First-principles data

Compound & Space group & Theory & Volume per atom [Å^3/atom] & observed \\
\hline
SbBr3 & C2/m & PET-OMat-S+D3(BJ) (machine-learned potential) & 33.9 & SbBr3 (P212121): volume = 34.39 Å³/atom (diffraction) \\